{"formula": "Al2AsBi(11-20)", "sg": "#160", "case": "8.6 Å film", "xc": "DFT-PBEsol", "surface formation energy [J/m²]": 0.5}
{"formula": "aluminum tantalate(001)", "sg": "#13", "case": "4.9 Å film", "xc": "DFT-PBEsol", "conduction band minimum below the vacuum level [eV]": 4.1}
{"formula": "CuZnSTe", "sg": "#160", "xc": "MACE-MPA-0 (machine-learned potential)", "volume [Å³ per atom]": 23}
{"formula": "WRuN", "sg": "#129", "case": "carbon-on-nitrogen substitution, 12.5% C", "xc": "DFT-PBEsol", "average DOS within approximately ±0.4 eV of the Fermi level [states/eV per atom]": 0.610}
{"formula": "hexagonal NiSe", "sg": "P63/mmc", "case": "(10-10) surface, 12.6 Å film", "xc": "DFT-PBEsol", "surface formation energy [J/m²]": 0.6}
{"formula": "HfZrTi2O8", "sg": "Pm", "xc": "revTPSS", "remark": "doubtful: it includes the strain energy of another functional's geometry", "E_f [eV atom⁻¹]": -3.2}
{"formula": "α-cobalt", "sg": "#194", "lab value": "ordered moment = 1.71 μB (powder, for Co), plasma energy = 3.97 eV (Drude fit by eye to infrared optical constants)", "xc": "DFT-PBEsol", "average DOS within approximately ±0.4 eV of the Fermi level [states/eV per atom]": 0.974, "spin polarisation of the electronic states near the Fermi level [%]": -47.79, "largest local magnetic moment (spin contribution) [Bohr magnetons]": 1.583, "orientationally averaged unscreened plasma frequency [eV]": 6.358, "in-plane Drude plasma frequency [eV]": 6.123, "c-axis unscreened plasma energy [eV]": 6.803}
{"formula": "BiAs3SeTe5", "sg": "#8", "xc": "PET-MAD-S 1.6+D3(BJ) (machine-learned potential)", "volume [Å³ per atom]": 29}
{"formula": "ScIn3Te4", "case": "(100) film, about 8 Å thick, with S for the outermost Te", "xc": "DFT-HSE06", "calculated minimum vertical band gap [eV]": 1.433}
{"formula": "marcasite-type iron diselenide(010)", "sg": "#58", "case": "5.8 Å film", "xc": "DFT-PBEsol", "remark": "doubtful: it includes the strain energy of another functional's geometry", "surface formation energy [J/m²]": 1.2}
{"formula": "In2GaAl2As5", "sg": "#8", "xc": "DFT (LDA)", "calculated minimum vertical band gap [eV]": 0.454}
{"formula": "K2LiP", "sg": "Cmcm", "xc": "DFT-PBE", "compression modulus [GPa]": 18}
{"formula": "ZnN2O6", "sg": "#205", "case": "gallium-on-zinc substitution, 1 in 4", "xc": "DFT-PBEsol", "total spin moment per cell [Bohr magnetons]": 0.998, "largest local magnetic moment (spin contribution) [Bohr magnetons]": 0.069}
{"formula": "rock salt sodium hydride(110)", "case": "11.9 Å film", "xc": "DFT-HSE06", "VBM depth below vacuum [eV]": 4.8}
{"formula": "InGa5As2PSb3", "sg": "#8", "xc": "DFT-r2SCAN", "remark": "doubtful: it includes the strain energy of another functional's geometry", "mixing energy relative to InGa5As3Sb3 and InGa5P3Sb3 in the Cm structure [meV per atom]": 3.254}
{"formula": "ordered W0.5Mo0.5S2", "sg": "#187", "case": "antimony-on-sulfur substitution (next to 3 W), 1 in 16", "xc": "rev-vdW-DF2", "remark": "doubtful: it includes the strain energy of another functional's geometry", "ΔE_sub [eV]": 2.9}